{"formula": "L12 AlCu3 (111)", "case": "6.4 Å slab", "xc": "PET-OMat-S (machine-learned potential)", "surface energy [J/m²]": 1.32}
{"formula": "tetragonal RuPdZnPb intermetallic", "sg": "P4mm", "case": "(110)-oriented surface, 6.8 Å slab", "xc": "PBEsol", "density of states within about 0.2 eV of the Fermi level [states/eV per atom]": 0.748}
{"formula": "monoclinic MoReS3Se", "sg": "Pm", "xc": "PBE+D3(BJ)", "volume [Å³ per atom]": 17.7}
{"formula": "phenacite-type germanium nitride (0001)", "case": "4.6 Å slab", "xc": "PBEsol", "ionization energy [eV]": 6.14}
{"formula": "Cr2AsPS8", "case": "ultrathin sheet", "xc": "PBE", "ionization energy [eV]": 5.81}
{"formula": "orthorhombic B6P4SbAs", "sg": "C222", "xc": "GW (G0W0 from PBE)", "calculated band gap [eV]": 1.40}
{"formula": "ottemannite tin sesquisulfide (010)", "case": "7.6 Å slab", "xc": "PBE", "electron affinity [eV]": 3.90, "expt.": "Sn2S3 (Pnma): electron affinity = 3.56 eV (single crystal, 300 K, XPS and IPES)"}
{"formula": "orthorhombic TaW intermetallic", "sg": "Cmmm", "case": "(010)-oriented surface, 9.3 Å slab", "xc": "PBEsol", "density of states within about 0.2 eV of the Fermi level [states/eV per atom]": 0.806}
{"formula": "HfGe2SiO8", "sg": "P2", "case": "neutral Ge vacancy (site 2 of 2), 24-atom cell, from the pure elements", "xc": "RPBE", "remark": "doubtful: it includes the strain energy of another functional's geometry", "formation energy [eV]": 8.88}
{"formula": "SnGeN2", "sg": "Ima2", "case": "(010) surface, 11.7 Å film", "xc": "PBE", "electron affinity [eV]": 3.78}
{"formula": "monoclinic PtPdSe2S2", "sg": "Pc", "case": "ultrathin sheet, 2-layer stack", "xc": "HSE06@PBE", "calculated smallest direct gap [eV]": 1.828}
{"formula": "β-chromium phosphate", "sg": "Cmcm", "xc": "PBEsol", "remark": "not the ground state", "largest spin moment on one atom [μB]": 2.795, "expt.": "ordered moment = 2.55 μB (for Cr, 5 K, powder neutron diffraction)"}